[HSEsol] TaCo3 (P63/mmc), (0001) surface, 8.2 Å film: density of states within about 0.2 eV of the Fermi level = 0.189 states/eV per atom, spin polarisation near the Fermi level = -20.39 %, largest spin moment on one atom = 1.586 μB
[r2SCAN+SOC] CsYCdBr6 (P312), (11-20)-oriented surface, slab thickness = 3.6 Å (remark: doubtful: it includes the strain energy of another functional's geometry): surface energy = 0.16 J/m²
[HSE12s] MgRh2PtB (P4/mmm), P_B defect, 1/8 substitution: density of states within about 0.4 eV of the Fermi level = 0.443 states/eV per atom
[AM05] HfPd14Ag (P4/mmm), V_Pd (q = 0) defect (site 1 of 5), supercell size: 32 atoms, reference: pure elements (remark: doubtful: it includes the strain energy of another functional's geometry): formation energy = 2.01 eV
[DFT (PBEsol)] LaFeAl11 (P-1), V_Al (q = 0) defect (next to 10 Al), supercell size: 26 atoms, reference: pure elements: formation energy = 0.24 eV
[DFT (PBEsol)] Cu3Au-type Pt3In, Fe_In defect, 1/8 substitution: substitution energy = 0.88 eV
[HSE06 hybrid DFT] bromellite (BeO): computed widest gap near the Fermi level = 9.532 eV, computed gap between filled and empty levels = 9.532 eV [lab value: band gap = 10.6 eV (wurtzite)]
[r2SCAN meta-GGA] Ti4PtZn (P4/mmm), (110)-oriented surface, slab thickness = 8.8 Å: density of states within about 0.2 eV of the Fermi level = 1.032 states/eV per atom
[optB88-vdW] Pt5ZnAs (P4/mmm): density of states within about 0.4 eV of the Fermi level = 0.473 states/eV per atom
[r2SCAN-L] CeAgGe (P63mc) (remark: doubtful: it includes the strain energy of another functional's geometry): formation energy = -0.58 eV per atom
[r2SCAN meta-GGA] Cu2ZnI4 (I-42m): lattice constant a = 6.071 Å, lattice constant c = 11.91 Å
[SevenNet-0 (machine-learned potential)] Ga2AlSb3 (Cm), V_Ga (q = 0) defect, supercell size: 36 atoms, reference: pure elements: formation energy = 1.21 eV
[rVV10] ε-InSe (P-6m2), Ni substituting for In (site 2 of 2), 1 in 16: net spin moment of the cell = 1 μB, largest spin moment on one atom = 0.704 μB
[r2SCAN+rVV10] CuV2F12, atomically thin sheet: electron affinity = 6.97 eV
[PET-OMat-S (machine-learned potential)] Sn3PtS4Se4 (P3m1), Sn_Se (q = 0) defect (site 4 of 4), supercell size: 48 atoms, reference: pure elements (remark: doubtful: it includes the strain energy of another functional's geometry): formation energy = 0.80 eV
[HSE06 hybrid DFT] H2MnOCl2 (Pnma), (100)-oriented surface, slab thickness = 8.9 Å: net magnetic moment = 0.83 μB per atom